Computed values

compound, symmetry, lab value, functional, remark, result
GaGeS3, #12, -, r2SCAN+rVV10, -, n(S 3p) per atom summed over filled states 4.5; barycentre of the filled part of the S 3p band referenced to the valence band edge E_v -2.98 eV
Mo2Al13, #2, -, DFT (r2SCAN), -, unscreened Drude ħω_p 3.46 eV; lowest of the three principal unscreened plasma energies 2.49 eV; lowest bulk plasmon energy 17.16 eV; solar-weighted absorptance of an optically thick sample 40 %; daylight transmittance of a 10 nm film 10 %; width of the hyperbolic frequency range 0.00 eV
RbLiWBr6, #15, -, r2SCAN+U+rVV10, -, size of the spin moment per tungsten atom with spin-orbit interaction included 1.38 μ_B
RbInI2, #166, -, r2SCAN+rVV10, -, enthalpy of formation -1.07 eV/atom
Cs3Sr2UO6, #12, -, r2SCAN+U, -, average Bader charge of Cs 0.79 e; average Bader charge of Sr 1.58 e; average Bader charge of U 2.72 e; average Bader charge of O -1.38 e
SnTeI6, #12, -, r2SCAN+rVV10, -, n(I 5p) per atom summed over filled states 5.2; barycentre of the filled part of the I 5p band referenced to the Fermi energy -2.25 eV
AcCo4O8, C2/m, -, r2SCAN+U, -, mean atomic volume 12.3 Å3/atom
CaCo(CO3)2, R-3, -, r2SCAN+U, -, "band gap pressure coefficient -6.2 meV/GPa; calculated hydrostatic deformation potential of the gap (dE_g/dlnV) 0.61 eV; volume dependence of the magnetic moment, ∂ln m/∂ln V 0.02; bulk modulus under hydrostatic loading 99.7 GPa"
Tl3BiTe, #11, -, r2SCAN+rVV10, -, mean atomic volume 33.9 Å3/atom
Co5PdSe8, F-43m, -, DFT (r2SCAN), -, average Bader charge of Co 0.59 e; average Bader charge of Pd 0.10 e; average Bader charge of Se -0.38 e
C6H15BrN3NaO3, #159, -, r2SCAN+rVV10, -, incompressibility 23 GPa
C15H13ClN2O3, #2, -, r2SCAN+rVV10, -, energy above the convex hull 282 meV/atom; cohesive energy 5.04 eV/atom; ρ_calc 1.55 g/cm³
C10H10AgN3O5, #2, -, hybrid DFT (HSE06), -, calculated smallest direct gap 4.03 eV; calculated energy gap including spin-orbit interaction 3.90 eV
Pb3In2Br8, #12, -, r2SCAN+rVV10, -, m_e* 0.55 m₀
NiZn4, #87, -, DFT (r2SCAN), -, magnitude of C_Q(Zn) 8.27 MHz; highest zero-field quadrupole resonance frequency of the Zn nuclei 2.24 MHz
CaVAsO6, #163, -, DFT (r2SCAN), -, electric field gradient (EFG) V_zz at oxygen nuclei 6.90 ×10²¹ V/m²; electric field gradient asymmetry η at the oxygen nucleus 0.45; magnitude of C_Q(O) 4.27 MHz; highest zero-field quadrupole resonance frequency of the O nuclei 1.23 MHz
BaMnSn2Se4, Cmcm, -, r2SCAN+rVV10, -, average Bader volume of Ba 28.1 Å^3; average Bader volume of Mn 14.2 Å^3; average Bader volume of Sn 23.8 Å^3; average Bader volume of Se 34.1 Å^3
Nb2PtAu2, #71, -, DFT (r2SCAN), -, elastic stiffness C44 112 GPa; elastic stiffness C55 26.6 GPa; elastic stiffness C66 123 GPa
InPO3, P-421c, -, hybrid DFT (HSE06), -, calculated E_gap 2.89 eV
C18H15NO4, #2, -, r2SCAN+rVV10, -, minimum H–N interatomic distance 1.02 Å; minimum C–H interatomic distance 1.08 Å; minimum C–O interatomic distance 1.22 Å; nearest-neighbour spacing d(C–C) 1.35 Å
Ca6GaN5, P63/mcm, -, DFT (r2SCAN), -, average Bader charge of Ca 1.42 e; average Bader charge of Ga 1.16 e; average Bader charge of N -1.94 e
Dy2Cu2In, #127, -, DFT (r2SCAN), -, elastic stiffness C11 118 GPa; elastic stiffness C12 60.2 GPa; elastic stiffness C13 63.6 GPa; elastic stiffness C33 106 GPa; elastic stiffness C44 44.1 GPa; elastic stiffness C66 33.6 GPa
Ta4Nb4W, #139, -, DFT (r2SCAN), -, n(Ta 5d) per atom summed over filled states 3.9; barycentre of the filled part of the Ta 5d band referenced to the Fermi energy -1.81 eV; n(Nb 4d) per atom summed over filled states 4.3; barycentre of the filled part of the Nb 4d band referenced to the Fermi energy -1.67 eV; n(W 5d) per atom summed over filled states 5.0; barycentre of the filled part of the W 5d band referenced to the Fermi energy -2.02 eV
Cs2AlF5 (cesium pentafluoroaluminate), #31, "volume 19.29 Å³/atom (295 K, diffraction)", DFT (r2SCAN), -, mean atomic volume 19.2 Å3/atom
Al2AmTe4, #125, -, r2SCAN+rVV10, -, electron DOS mass m_de 0.15 m₀; effective conduction band density of states (300 K) 1.5e+18 cm^-3; CB1–CB2 separation within the CBM spin channel 0.82 eV; absolute energy difference between the majority- and minority-spin conduction band edges 0.21 eV; hole effective mass m_h* 3.7 m₀; m_dh* 3.6 m₀
CaNiSi, #12, -, DFT (r2SCAN), -, Re(ε) at 633 nm -2.8; imaginary relative permittivity (2nk) at 633 nm 13
MgNiRhSb, #216, -, DFT (r2SCAN), "metallic, and in good metals electrons carry most of the heat", K/G 4.23; longitudinal speed of sound 4.74 km s⁻¹; transverse elastic wave velocity v_t 2.01 km s⁻¹; average speed of sound 2.27 km s⁻¹; Debye temperature (Θ_D) 273 K; minimal lattice thermal conductivity (k_min) 0.80 W/(m K)
La5Mg4Ag, #123, -, DFT (r2SCAN), -, average Bader volume of La 31.3 Å^3; average Bader volume of Mg 29.3 Å^3; average Bader volume of Ag 33.1 Å^3
Mg6CoMnO8, #123, -, r2SCAN+U, -, spacing between the uppermost valence band and the next one of like spin 0.14 eV
CsReOF6, #14, -, DFT (r2SCAN), -, elastic stiffness C44 8.6 GPa; elastic stiffness C55 7.9 GPa; elastic stiffness C66 6.6 GPa; elastic stiffness C15 1.0 GPa; elastic stiffness C25 0.8 GPa; elastic stiffness C35 0.7 GPa
HfIrAl, #63, -, DFT (r2SCAN), -, G 82.0 GPa; Young modulus 215 GPa; Poisson's ratio ν 0.31; ρ_calc 13 g/cm³; bulk modulus under hydrostatic loading 187 GPa; universal anisotropic index 0.65
Ru2B3, P63/mmc, -, DFT (r2SCAN), -, absorptive part of the interband relative permittivity at 3 eV 19; absorptive part of the interband relative permittivity at 5 eV 11